Relaxed structures from a DFT study of interstitial F in LaAlO3 (R-3c)

They can include metastable forms and reference structures, such as a clean host or a free molecule. Learned potentials proposed many of the starting structures, and made any amorphous part.

A periodic cell (Al16FLa16O48, charge -1), relaxed in r2SCAN with forces of up to 0.18 eV/Å left:
81
Lattice="-5.3688 3.0997 8.7405 -5.3688 -3.0997 -8.7405 0 -6.1993 8.7405" pbc="T T T"
La -5.376 -3.073 -5.432
Al -8.052 -1.563 -4.328
Al -2.69 -1.569 -4.315
O -4.486 -2.022 -3.538
O -6.824 -2.529 -3.314
O -5.169 -4.671 -3.228
F -2.697 -2.756 -2.645
Al -5.385 -3.061 -2.21
La -5.379 -6.16 -1.083
O -6.726 -3.948 -1.135
La -8.05 -1.553 -1.087
O -5.545 -1.506 -1.105
O -4.118 -3.739 -0.934
La -2.694 -1.392 -0.891
Al -5.359 -9.275 0.014
Al -8.052 -4.635 0.003
Al -2.688 -4.606 -0.034
O -6.711 -5.526 1.026
O -9.393 -0.855 1.032
O -4.047 -0.859 1.044
O -5.203 -7.735 1.107
O -4.019 -5.304 1.138
O -7.898 -3.103 1.12
La -5.377 -3.104 1.081
O -2.493 -3.08 1.116
O -6.718 -0.675 1.176
O -1.355 -0.666 1.173
Al -5.349 -6.181 2.186
Al -8.058 -1.535 2.195
Al -2.679 -1.542 2.233
O -6.714 -7.049 3.234
O -9.399 -2.406 3.215
O -4.032 -2.409 3.199
La -5.359 0.009 3.236
O -3.96 -6.786 3.268
La -8.057 -4.666 3.266
La -2.675 -4.67 3.259
O -5.545 -4.629 3.258
O -8.192 0.004 3.332
O -2.862 0.03 3.259
O -6.716 -2.252 3.353
O -1.352 -2.199 3.398
Al -5.334 -3.098 4.36
Al -0.006 -3.097 4.372
O -6.244 0.916 5.094
La -5.374 -6.151 5.449
O -9.344 -3.972 5.352
O -3.985 -3.985 5.359
La -8.033 -1.773 5.401
O -2.535 -6.262 5.544
O -7.873 -6.197 5.487
O -1.303 -3.824 5.546
O -5.183 -1.559 5.472
La -2.682 -1.53 5.486
O -6.663 -3.808 5.553
O -3.898 0.857 5.655
Al -5.354 0.032 6.528
Al -8.061 -4.673 6.58
Al -2.68 -4.642 6.562
O -9.428 -5.503 7.57
O -4.051 -5.455 7.618
O -8.249 -3.081 7.621
O -2.85 -3.07 7.628
O -6.641 -0.911 7.598
La -5.37 -3.065 7.659
O -5.564 1.566 7.659
O -6.744 -5.293 7.764
O -1.377 -5.3 7.779
O -4.04 -0.673 7.764
Al -5.404 -6.167 8.748
O -6.695 -2.4 9.72
La -5.365 0.012 9.815
La -8.061 -4.607 9.875
O -5.206 -4.638 9.86
La -2.681 -4.609 9.867
O -4.001 -2.254 9.918
Al -5.387 -3.082 10.928
O -6.786 -3.86 11.88
O -5.525 -1.511 11.981
O -4.043 -3.773 12.127
La -5.362 -3.121 14.2

A periodic cell (Al16FLa16O48, charge +1), relaxed in r2SCAN with forces of up to 0.21 eV/Å left:
81
Lattice="-5.3688 3.0997 8.7405 -5.3688 -3.0997 -8.7405 0 -6.1993 8.7405" pbc="T T T"
La -5.283 -3.141 -5.608
O -5.793 -2.277 -3.47
O -5.055 -4.669 -3.169
O -7.202 -2.438 -3.242
F -3.661 -2.313 -3.043
Al -5.263 -3.212 -1.997
O -6.668 -3.993 -1.157
La -5.33 -6.225 -1.059
O -5.486 -1.577 -1.08
La -8.049 -1.528 -1.064
La -2.572 -1.504 -0.969
O -3.969 -3.755 -0.89
Al -7.998 -4.639 0.004
Al -5.324 -0.017 0.004
O -6.629 -5.495 1.02
O -3.959 -0.896 0.99
O -9.327 -0.832 1.016
O -5.156 -7.749 1.115
O -7.849 -3.085 1.094
O -3.917 -5.379 1.242
La -5.331 -3.095 1.152
O -2.428 -3.113 1.171
O -6.643 -0.69 1.19
O -1.29 -0.692 1.165
Al -5.335 -6.212 2.227
Al -8.002 -1.54 2.191
Al -2.65 -1.529 2.22
O -6.757 -7.043 3.187
O -9.386 -2.376 3.19
O -4.011 -2.396 3.212
O -2.89 0.064 3.205
La -8.025 -4.628 3.272
O -5.485 -4.649 3.302
La -2.637 -4.635 3.286
O -8.166 0.015 3.3
La -5.338 0.011 3.277
O -6.697 -2.252 3.369
O -1.331 -2.155 3.444
O -4.056 -6.941 3.473
Al -10.688 -3.065 4.397
Al -5.326 -3.088 4.374
O -9.316 -3.961 5.347
O -6.619 0.708 5.331
O -7.864 -6.158 5.443
O -3.939 -3.936 5.378
O -2.485 -6.21 5.485
La -5.342 -6.075 5.49
La -7.945 -1.602 5.467
O -5.18 -1.554 5.477
La -2.7 -1.63 5.488
O -4.077 0.932 5.501
O -6.618 -3.796 5.572
O -1.265 -3.786 5.573
Al -5.338 0.029 6.541
Al -2.638 -4.655 6.573
Al -8.025 -4.644 6.551
O -9.39 -5.481 7.565
O -4.016 -5.496 7.569
O -8.181 -3.084 7.643
O -6.698 -0.821 7.562
O -6.701 -5.343 7.74
La -5.321 -3.082 7.674
O -2.816 -3.097 7.656
O -3.99 -0.67 7.712
O -5.48 1.567 7.665
O -1.329 -5.336 7.758
Al -10.688 -6.183 8.737
Al -7.992 -1.543 8.771
O -6.616 -2.41 9.7
O -5.16 -4.651 9.839
La -7.995 -4.644 9.81
La -2.653 -4.622 9.838
La -5.304 -0.005 9.831
O -3.958 -2.218 9.911
Al -5.342 -3.067 10.908
O -6.725 -3.902 11.885
O -5.528 -1.488 11.985
O -4.071 -3.705 12.091
Al -2.784 -4.565 13.029
Al -7.932 -4.609 13.07
La -5.335 -3.076 14.215

A periodic cell (Al16FLa16O48, atomic moments summing to 0.9 μB), relaxed in r2SCAN with forces of up to 0.23 eV/Å left:
81
Lattice="-5.3688 3.0997 8.7405 -5.3688 -3.0997 -8.7405 0 -6.1993 8.7405" pbc="T T T"
La -5.361 -3.126 -5.524
Al -5.355 -6.19 -4.349
O -5.048 -2.095 -3.522
O -5.191 -4.66 -3.232
O -6.975 -2.514 -3.202
F -3.113 -2.479 -2.929
Al -5.45 -3.148 -2.101
La -5.359 -6.191 -1.065
O -6.738 -4.022 -1.125
La -8.057 -1.546 -1.066
O -4.093 -3.779 -0.96
O -5.563 -1.582 -1.018
La -2.624 -1.47 -0.916
Al -8.043 -4.652 0.026
Al -2.677 -4.612 -0.022
O -9.365 -0.827 1.039
O -4.004 -0.848 1.033
O -5.181 -7.736 1.106
O -6.671 -5.511 1.051
O -7.877 -3.076 1.095
La -5.365 -3.108 1.107
O -2.489 -3.078 1.096
O -3.969 -5.327 1.196
O -1.324 -0.686 1.172
O -6.687 -0.644 1.21
Al -5.331 -6.207 2.223
Al -8.033 -1.528 2.203
Al -2.673 -1.547 2.219
O -6.718 -7.071 3.228
O -9.406 -2.398 3.197
O -4.031 -2.416 3.189
La -5.318 0.006 3.247
La -2.657 -4.66 3.272
La -8.044 -4.647 3.279
O -5.519 -4.647 3.298
O -8.196 0.009 3.334
O -2.839 0.001 3.283
O -3.957 -6.861 3.362
O -6.715 -2.257 3.361
O -1.354 -2.239 3.381
Al -5.336 -3.082 4.365
O -6.331 0.855 5.162
O -7.893 -6.156 5.45
O -9.33 -3.928 5.377
O -3.959 -3.942 5.374
La -8.011 -1.655 5.448
O -2.484 -6.217 5.472
La -5.386 -6.056 5.471
La -2.695 -1.594 5.483
O -5.173 -1.547 5.46
O -6.653 -3.768 5.57
O -1.289 -3.798 5.578
O -3.934 0.889 5.629
Al -5.338 0.032 6.53
Al -2.659 -4.662 6.567
Al -8.046 -4.643 6.571
O -6.759 -0.802 7.487
O -9.408 -5.494 7.568
O -4.037 -5.518 7.564
O -6.728 -5.336 7.735
O -8.207 -3.087 7.655
La -5.354 -3.065 7.665
O -2.855 -3.118 7.679
O -5.511 1.56 7.678
O -1.355 -5.336 7.764
O -4.067 -0.715 7.765
Al -10.71 -6.179 8.75
Al -5.368 -6.194 8.745
O -6.623 -2.336 9.688
La -8.035 -4.617 9.833
O -5.167 -4.615 9.801
La -5.332 -0.003 9.839
La -2.658 -4.621 9.863
O -3.961 -2.229 9.958
Al -5.345 -3.076 10.912
O -6.736 -3.89 11.825
O -5.511 -1.537 12.026
O -4.05 -3.8 12.111
Al -7.89 -4.613 13.062
Al -2.698 -4.64 13.124
La -5.324 -3.104 14.209

A periodic cell (Al16FLa16O48, charge +1), relaxed in r2SCAN with forces of up to 0.15 eV/Å left:
81
Lattice="-5.3688 3.0997 8.7405 -5.3688 -3.0997 -8.7405 0 -6.1993 8.7405" pbc="T T T"
Al -5.372 -3.1 -8.694
La -5.417 -3.215 -5.424
O -5.248 -4.655 -3.265
O -6.604 -2.34 -3.343
O -3.878 -2.32 -3.096
Al -5.33 -3.103 -2.163
O -6.756 -3.92 -1.161
La -5.366 -6.201 -1.083
La -8.055 -1.571 -1.055
La -2.67 -1.559 -1.056
O -4.026 -3.809 -1.034
O -5.483 -1.565 -1.043
Al -8.047 -4.675 0.04
Al -5.356 -0.015 0.036
O -4.075 -5.084 0.807
O -6.67 -5.463 1.047
O -2.459 -3.048 1.043
O -9.318 -0.802 1.034
O -3.959 -0.8 1.032
O -5.279 -7.749 1.135
O -7.948 -3.096 1.101
La -5.416 -3.045 1.096
O -6.637 -0.761 1.235
O -1.273 -0.72 1.258
O -3.794 -5.938 1.928
Al -8.054 -1.568 2.227
Al -2.683 -1.576 2.2
Al -5.569 -6.266 2.254
O -4.088 -2.451 3.147
O -6.858 -7.082 3.19
O -9.462 -2.379 3.199
La -8.084 -4.66 3.318
O -8.178 -0.022 3.334
La -5.346 -0.033 3.309
O -5.535 -4.767 3.382
La -2.578 -4.56 3.423
O -6.771 -2.344 3.389
O -1.402 -2.326 3.415
O -2.828 -0.074 3.363
F -4.274 -7.185 3.649
Al -10.711 -3.113 4.415
Al -5.359 -3.141 4.387
Al -2.695 1.519 4.413
Al -7.98 1.486 4.465
O -2.589 -6.197 5.449
O -9.317 -3.894 5.404
O -3.949 -3.89 5.419
O -5.206 -1.539 5.426
O -6.556 0.772 5.377
O -7.948 -6.191 5.472
La -8.045 -1.578 5.483
La -2.68 -1.553 5.527
La -5.416 -6.177 5.599
O -1.266 -3.858 5.595
O -6.62 -3.844 5.614
O -3.906 0.8 5.649
Al -2.68 -4.666 6.596
Al -8.049 -4.645 6.585
Al -5.329 -0.013 6.572
O -6.721 -0.829 7.491
O -9.457 -5.457 7.584
O -4.085 -5.468 7.589
O -6.756 -5.443 7.741
O -8.128 -3.113 7.669
La -5.345 -3.102 7.672
O -2.778 -3.129 7.699
O -5.462 1.523 7.708
O -1.408 -5.432 7.762
O -4.077 -0.79 7.773
Al -7.932 -1.489 8.662
O -6.623 -2.32 9.727
La -7.986 -4.758 9.808
O -5.285 -4.655 9.847
La -2.72 -4.685 9.841
La -5.337 -0.015 9.847
O -3.956 -2.318 9.989
Al -5.401 -3.115 10.955
O -6.869 -3.911 11.917
O -5.461 -1.578 12.078
O -4.159 -3.913 12.175
La -5.343 -3.111 14.258

A periodic cell (Al16FLa16O48, atomic moments summing to 0.9 μB), relaxed in r2SCAN with forces of up to 0.20 eV/Å left:
81
Lattice="-5.3688 3.0997 8.7405 -5.3688 -3.0997 -8.7405 0 -6.1993 8.7405" pbc="T T T"
La -5.347 -3.135 -5.455
O -6.747 -2.516 -3.345
O -4.047 -2.337 -3.328
O -5.262 -4.733 -3.146
Al -5.354 -3.095 -2.183
O -5.44 -1.471 -1.194
La -5.384 -6.158 -1.061
La -2.655 -1.544 -1.059
O -6.67 -3.839 -1.023
O -3.978 -3.697 -1.013
La -7.981 -1.684 -0.951
Al -5.349 -9.25 0.027
Al -2.667 -4.614 0.015
O -6.737 -5.543 1.043
O -4.053 -5.438 1.042
O -4.051 -0.917 1.025
O -1.361 -0.835 1.027
La -5.341 -3.108 1.119
O -9.403 -0.896 1.054
O -6.721 -0.805 1.066
O -2.62 -3.183 1.235
O -7.977 -3.149 1.176
O -5.348 -7.853 1.286
Al -5.344 -6.199 2.176
Al -2.678 -1.561 2.187
Al -8.038 -1.542 2.212
O -6.614 -7.182 3.125
O -5.443 -4.603 3.201
O -2.78 0.02 3.15
O -8.096 0.071 3.195
O -3.948 -6.82 3.33
La -8.062 -4.596 3.254
La -2.672 -4.625 3.283
O -9.344 -2.308 3.35
O -4 -2.326 3.334
O -6.667 -2.198 3.339
O -1.296 -2.202 3.348
La -5.351 0 3.279
Al -2.673 1.452 4.297
Al -10.718 -3.101 4.4
Al -5.381 -3.106 4.396
Al -8.044 1.544 4.374
O -7.363 -6.225 4.748
O -9.419 -4.029 5.441
O -4.041 -3.983 5.42
O -1.373 -3.894 5.416
O -6.726 0.671 5.426
O -4.034 0.733 5.37
La -5.23 -6.189 5.499
O -6.758 -3.815 5.483
La -2.687 -1.558 5.46
La -8.023 -1.533 5.477
O -2.614 -6.268 5.587
O -5.295 -1.606 5.587
F -8.686 -6.275 6.306
Al -2.677 -4.624 6.579
Al -5.333 0.043 6.56
Al -8.094 -4.535 6.678
O -2.75 -3.01 7.545
O -8.051 -2.903 7.535
O -5.368 1.701 7.528
O -4.011 -5.389 7.696
O -6.723 -5.309 7.694
O -1.329 -5.284 7.724
La -5.382 -3.083 7.654
O -6.642 -0.665 7.75
O -3.982 -0.64 7.712
O -9.422 -5.016 8.003
Al -5.378 -6.194 8.74
Al -2.679 -1.567 8.753
La -2.685 -4.654 9.822
O -6.731 -2.43 9.799
O -4.057 -2.335 9.78
O -5.325 -4.725 9.926
La -8.046 -4.625 9.883
La -5.365 0.011 9.853
Al -5.353 -3.102 10.923
O -5.421 -1.477 11.932
O -3.998 -3.787 12.043
O -6.666 -3.851 12.085
La -5.487 -3.095 14.151

A periodic cell (Al40FLa40O120, charge -1), relaxed in r2SCAN:
201
Lattice="-2.6844 -4.6495 13.1107 8.0532 7.7492 8.7405 -13.4219 1.5498 4.3702" pbc="T T T"
O -1.303 2.19 3.248
O -2.859 0.001 3.295
La -0.001 -0.01 3.294
O 1.379 2.441 3.319
Al -13.399 1.549 4.385
Al -8.047 1.549 4.381
Al -2.685 1.539 4.386
O -1.378 0.631 5.43
O -6.745 0.653 5.44
O -9.417 0.903 5.537
O -4.06 0.885 5.515
O 1.311 0.883 5.516
O -7.883 3.105 5.464
La -5.368 3.083 5.473
O -2.516 3.078 5.478
La -0.017 3.074 5.479
O 2.855 3.082 5.477
Al 2.632 4.663 6.537
Al -10.736 -0.006 6.571
Al -5.359 -0.015 6.567
Al 0.005 -0.012 6.569
Al -2.693 4.641 6.553
O -6.679 -0.893 7.612
O -1.302 -0.9 7.614
La -8.038 1.51 7.632
O -9.35 3.716 7.618
O -3.975 3.737 7.614
O 1.378 3.728 7.642
O -3.984 -0.666 7.705
O -9.361 -0.645 7.716
O -10.924 1.541 7.662
O -5.519 1.531 7.654
La -2.683 1.537 7.662
O -0.177 1.539 7.654
O -6.67 3.942 7.691
O -1.295 3.998 7.679
O 3.99 3.985 7.754
La 5.373 6.3 7.847
Al -8.047 -1.556 8.749
Al -10.752 3.088 8.745
Al -5.336 3.079 8.744
Al 0 3.089 8.748
Al -2.674 -1.566 8.753
O -1.252 6.88 9.744
O -1.343 -2.419 9.798
O -13.236 -0.009 9.849
La -5.352 -0.019 9.842
O -2.521 -0.019 9.848
La 0.001 -0.014 9.844
O -9.413 2.183 9.795
O -4.047 2.179 9.795
O 1.306 2.179 9.805
La -8.053 4.424 9.799
O -5.175 4.619 9.849
La 2.687 4.634 9.815
La -2.662 4.671 9.839
O 4.003 6.869 9.82
O -4.047 -2.257 9.878
La -10.735 -0.012 9.85
O -7.866 -0.027 9.856
O -6.71 2.377 9.886
O -1.377 2.434 9.868
O 0.18 4.629 9.853
O 1.355 7.087 9.911
O 6.693 7.091 9.918
O -3.783 7.006 10.039
F -8.07 6.599 10.353
Al -8.042 1.501 10.949
Al -2.677 1.543 10.931
Al -5.304 6.209 10.905
Al 0.028 6.199 10.927
Al 5.372 6.196 10.976
La -8.048 -1.565 12.037
La -2.679 -1.563 12.029
O -0.156 -1.56 12.043
O -10.925 -1.547 12.025
O -5.535 -1.543 12.005
O -9.351 0.632 11.987
O -3.974 0.644 11.995
O 1.387 0.634 11.989
O -1.29 0.891 12.046
La -10.747 3.122 12.037
O -8.226 3.084 12.013
La -5.356 3.117 12.026
O -2.844 3.094 12.022
La 0 3.092 12.022
O 2.508 3.095 12.017
O -6.635 5.281 11.976
O -1.31 5.314 11.97
O 4.053 5.308 11.968
O -5.532 7.743 12.038
La -2.66 7.739 12.042
O -0.158 7.747 12.037
La 2.683 7.741 12.026
O -4.008 -3.764 12.103
O -12.039 0.897 12.078
O -6.67 0.89 12.085
O -4.001 5.514 12.119
O 1.376 5.55 12.076
Al -10.734 -0.004 13.124
Al -5.365 -0.003 13.118
Al -0.002 -0.003 13.121
Al -2.676 4.642 13.123
Al -8.05 4.663 13.091
Al 2.688 4.652 13.102
O 4.025 3.78 14.117
O -7.885 -3.099 14.226
La -5.373 -3.073 14.236
O -2.5 -3.111 14.219
O -9.431 -0.911 14.166
O -4.078 -0.927 14.165
O -6.75 -0.665 14.248
O -1.412 -0.66 14.213
O -10.546 1.543 14.214
O -5.186 1.537 14.218
La -2.68 1.543 14.211
O 0.151 1.55 14.201
La -8.047 1.555 14.212
La 2.679 1.569 14.234
O -6.741 3.743 14.158
O -1.378 3.744 14.167
O 1.297 4.006 14.22
O -7.863 6.203 14.223
La -5.353 6.18 14.19
O -2.49 6.192 14.223
La 0.016 6.187 14.211
O 2.859 6.194 14.214
La 5.373 6.183 14.229
O -4.045 8.397 14.166
O -12.099 -0.645 14.271
O -9.412 3.981 14.262
O -4.053 3.985 14.265
Al -13.411 -1.551 15.307
Al -8.06 -1.55 15.307
Al -2.686 -1.555 15.3
Al -10.731 3.089 15.309
Al -5.368 3.093 15.303
Al 0.002 3.098 15.299
O 3.974 2.284 16.248
O -3.998 6.845 16.345
O -9.354 -2.45 16.364
O -14.726 -2.442 16.352
O -12.04 -2.213 16.445
O -6.672 -2.2 16.442
La -10.744 0.001 16.407
O -8.242 0 16.387
La -5.379 0.001 16.404
O -2.874 0.003 16.366
La -0.021 0.011 16.402
O -6.673 2.19 16.351
O -1.309 2.198 16.382
O -9.354 2.447 16.441
O -3.987 2.459 16.43
O 1.423 2.49 16.355
La -8.061 4.643 16.386
O -5.554 4.647 16.392
La -2.692 4.642 16.395
La 2.693 4.607 16.388
O -0.184 4.661 16.38
O 5.219 4.651 16.386
O -6.688 7.094 16.476
Al -8.062 1.544 17.484
Al -2.723 1.534 17.496
Al 2.689 1.522 17.515
Al -5.366 6.193 17.492
O 0.768 1.057 18.31
O -6.78 0.612 18.525
O -4.048 5.307 18.52
O 1.327 5.291 18.521
La -13.412 -1.549 18.589
O -1.615 0.556 18.644
O -12.13 0.662 18.578
O -9.454 0.904 18.624
O -4.168 0.915 18.563
O 2.822 3.024 18.631
O -7.869 3.097 18.571
La -5.364 3.106 18.581
O -2.546 3.094 18.591
La -0.029 3.138 18.564
O -1.378 5.547 18.632
O -6.718 5.525 18.653
Al -10.735 -0.002 19.688
Al -8.058 4.645 19.67
Al 2.684 4.63 19.674
Al -2.697 4.652 19.676
La -8.034 1.549 20.715
La -2.693 1.541 20.747
O -4.023 3.777 20.701
O -10.878 1.52 20.844
O -5.516 1.539 20.765
O -0.175 1.557 20.771
O 1.363 3.794 20.759
O -1.331 4.001 20.831
La -5.374 6.184 20.778
O -6.712 3.946 20.857
Al -5.329 3.087 21.876
Al -0.014 3.105 21.867
O -8.844 2.456 22.605
La -8.031 4.614 22.947
O -5.173 4.667 22.942
La -2.677 4.638 22.957

A periodic cell (Al40FLa40O120, charge +1), relaxed in r2SCAN:
201
Lattice="-2.6844 -4.6495 13.1107 8.0532 7.7492 8.7405 -13.4219 1.5498 4.3702" pbc="T T T"
O -1.305 2.196 3.242
La -5.375 0.002 3.285
O -2.867 0.004 3.278
La 0.009 -0.004 3.269
O 1.381 2.489 3.351
Al -8.047 1.547 4.373
Al -2.702 1.539 4.364
O -6.746 0.645 5.42
O -1.374 0.654 5.42
La -2.679 -1.549 5.471
O -9.424 0.901 5.511
O -4.066 0.887 5.502
O 1.318 0.901 5.514
La -0.074 2.983 5.458
O -7.869 3.099 5.467
La -5.365 3.09 5.463
O -2.533 3.087 5.461
O 2.963 3.075 5.538
Al -10.731 0.01 6.556
Al -5.369 -0.002 6.555
Al 0.002 -0.016 6.562
Al 2.756 4.52 6.74
O -6.678 -0.898 7.599
O -1.304 -0.907 7.603
La -8.05 1.546 7.645
O -5.538 1.55 7.642
O -0.185 1.54 7.646
O -10.914 1.57 7.642
O -3.966 3.743 7.622
O 1.412 3.702 7.622
O -9.349 3.759 7.607
O -1.271 4.02 7.644
O -3.993 -0.655 7.698
O -9.36 -0.644 7.7
La -2.699 1.541 7.658
O -6.655 4.003 7.686
O 4.139 4.026 7.743
O 2.538 6.152 7.68
La 5.446 6.242 7.751
Al -2.679 -1.554 8.743
Al -8.046 -1.532 8.739
Al -5.349 3.09 8.736
Al 0.008 3.097 8.734
Al -10.716 3.113 8.757
O -1.371 -2.452 9.786
O -13.233 0.009 9.837
La -10.73 -0.001 9.829
O -7.862 -0.007 9.839
La -5.361 -0.008 9.84
O -2.498 -0.001 9.831
La 0.006 -0.005 9.83
O -9.417 2.17 9.778
O -4.062 2.186 9.79
O 1.298 2.187 9.799
La -7.978 4.605 9.834
O -5.179 4.638 9.838
La -2.678 4.651 9.829
O 0.181 4.651 9.828
O -1.365 6.863 9.795
O 4.013 6.85 9.795
O -4.049 -2.204 9.885
O -6.738 2.445 9.867
O -1.386 2.462 9.856
La 2.691 4.653 9.886
O 1.317 7.088 9.888
O 6.685 7.1 9.878
Al -5.354 -3.1 10.926
Al -8.043 1.54 10.924
Al -2.679 1.55 10.917
Al -5.344 6.205 10.919
Al 0.003 6.198 10.937
Al 5.379 6.203 10.949
La -13.419 -1.55 12.022
O -10.905 -1.554 12.015
O -5.553 -1.55 12.007
La -8.052 -1.543 12.034
La -2.686 -1.55 12.017
O -0.172 -1.545 12.008
O -9.354 0.649 11.98
O -3.982 0.648 11.974
O 1.386 0.646 11.976
O -1.295 0.909 12.048
La -10.723 3.046 12.033
O -8.223 3.102 12.007
La -5.357 3.096 12.017
O -2.854 3.103 12.007
La -0.008 3.102 12.016
O 2.502 3.099 12.025
O -6.651 5.311 11.973
O -1.303 5.301 11.969
O 4.055 5.305 11.973
La -2.675 7.745 12.016
O -0.17 7.746 12.024
O -5.525 7.761 12.023
O -3.985 -3.749 12.077
O -12.038 0.893 12.065
O -6.669 0.901 12.059
O 1.373 5.534 12.08
O -3.973 5.557 12.056
Al -10.734 -0.012 13.115
Al -5.369 -0.005 13.104
Al 0.002 -0.001 13.081
Al -8.028 4.646 13.122
Al 2.688 4.646 13.126
Al -2.678 4.654 13.103
O -4.076 -0.934 14.133
O -6.748 3.735 14.148
O -1.364 3.757 14.148
O 4.009 3.762 14.143
La -10.731 -3.1 14.211
O -7.882 -3.109 14.196
La -5.374 -3.087 14.213
O -2.488 -3.101 14.224
O -9.435 -0.911 14.16
O -12.111 -0.653 14.245
O -6.76 -0.657 14.234
O -1.386 -0.651 14.224
O -10.552 1.544 14.204
La -8.045 1.545 14.204
O -5.197 1.54 14.202
O 0.184 1.542 14.207
La -2.696 1.558 14.183
La 2.699 1.563 14.172
O -9.428 4.003 14.249
O -4.07 4.007 14.221
O -7.838 6.197 14.234
La -5.34 6.198 14.206
O -2.5 6.202 14.207
La 0.007 6.194 14.206
O 2.859 6.192 14.211
O -4.05 8.404 14.159
O 1.329 3.973 14.292
Al -8.06 -1.557 15.293
Al -13.414 -1.547 15.295
Al -2.7 -1.538 15.294
Al -10.736 3.097 15.293
Al -5.389 3.113 15.278
Al -0.015 3.085 15.318
La 0.021 -0.038 16.236
O -9.356 -2.455 16.346
O -2.93 0.038 16.319
O -6.686 2.203 16.348
O -1.373 2.199 16.318
O -3.99 6.867 16.343
O -14.718 -2.44 16.351
O -12.036 -2.2 16.433
O -6.68 -2.205 16.423
La -10.738 -0.002 16.388
O -8.238 0 16.381
La -5.407 0 16.385
O -9.364 2.455 16.434
O -4.035 2.524 16.387
O -0.179 4.646 16.4
La -8.055 4.653 16.39
O -5.567 4.681 16.367
La -2.693 4.671 16.375
La 2.69 4.66 16.388
O 5.189 4.653 16.388
O 1.334 2.396 16.522
O -6.676 7.13 16.458
Al -2.836 1.625 17.383
Al 2.788 1.584 17.432
Al -16.082 -3.085 17.492
Al -8.068 1.549 17.483
Al -5.371 6.216 17.482
O -0.541 0.812 18.418
O -12.123 0.644 18.528
O -4.233 0.963 18.52
O -2.538 3.133 18.537
O -4.06 5.323 18.522
O 1.333 5.313 18.516
La -13.41 -1.568 18.566
O -6.821 0.624 18.56
O -1.952 0.63 18.638
O -9.463 0.92 18.612
O -7.88 3.106 18.57
La -5.393 3.131 18.573
O 2.882 3.088 18.576
La -0.016 3.218 18.581
O -1.355 5.541 18.627
O -6.737 5.555 18.625
F 1.621 0.854 18.734
Al -10.724 0 19.666
Al -5.385 0.008 19.653
Al -8.049 4.662 19.659
Al -2.697 4.652 19.658
La -8.032 1.546 20.747
O 1.383 3.745 20.708
O -9.364 3.775 20.667
O -4 3.762 20.715
O -10.916 1.554 20.787
O -5.538 1.551 20.769
La -2.726 1.585 20.813
O -6.685 3.997 20.809
O -1.309 3.968 20.791
Al -5.371 3.108 21.858
Al 0.009 3.08 21.851
O -9.349 2.217 22.85
O -5.189 4.655 22.946
O -6.712 2.45 23.003
La -8.024 4.653 22.953
